* V3Ir2 in Fmmm: GGA-PBEsol theoretical band gap 0.00 eV
* KHfO3 in C2/c, (110) surface, 7.7 Å film: HSE12s theoretical band gap 4.63 eV
* Pb2STe (001) surface in C2/m, 7.2 Å film: r2SCAN+rVV10 theoretical band gap 0.24 eV
* Fe4Co (10-10) surface in P-3m1, 4.2 Å film: HSE theoretical band gap 0.00 eV
* Rb2SrSn2Se4 (010) surface in C2/m, 4.2 Å film: r²SCAN theoretical band gap 1.39 eV
* MgHf2Ir3 (101) surface in P4/mmm, 9.0 Å film: HSEsol theoretical band gap 0.00 eV
* Sc2SbAsO6 in Pm: HSE theoretical band gap 5.01 eV
* lithium aluminum selenide (010) surface in Pna21, 16.5 Å film: HSEsol theoretical band gap 3.94 eV [experiment: bulk LiAlSe2 (Pna21): band gap = 3.6 eV (powder, optical band gap)]
* AlB2, (11-20) film, about 8 Å thick, with Cd for the outermost Al: HSE theoretical band gap 0.00 eV
* Ca3PdIn3Ge2 in P-62m, (10-10) surface, 6.3 Å film: HSE theoretical band gap 0.00 eV
* MgFe3C in Pm-3m: PBEsol+DMFT theoretical band gap 0.00 eV
* NiAu2Sn4 (001) surface in C2/m, 5.8 Å film: HSE theoretical band gap 0.00 eV
* Sc2Zr6SO in Fm-3m: SCAN theoretical band gap 0.00 eV
* Au4Cu4In in I4/m: HISS theoretical band gap 0.00 eV
* Cd2Ge in Fm-3m: LDA (VWN) theoretical band gap 0.00 eV
* Ru2PtAl3 in P4/mmm: r2SCAN+SOC theoretical band gap 0.00 eV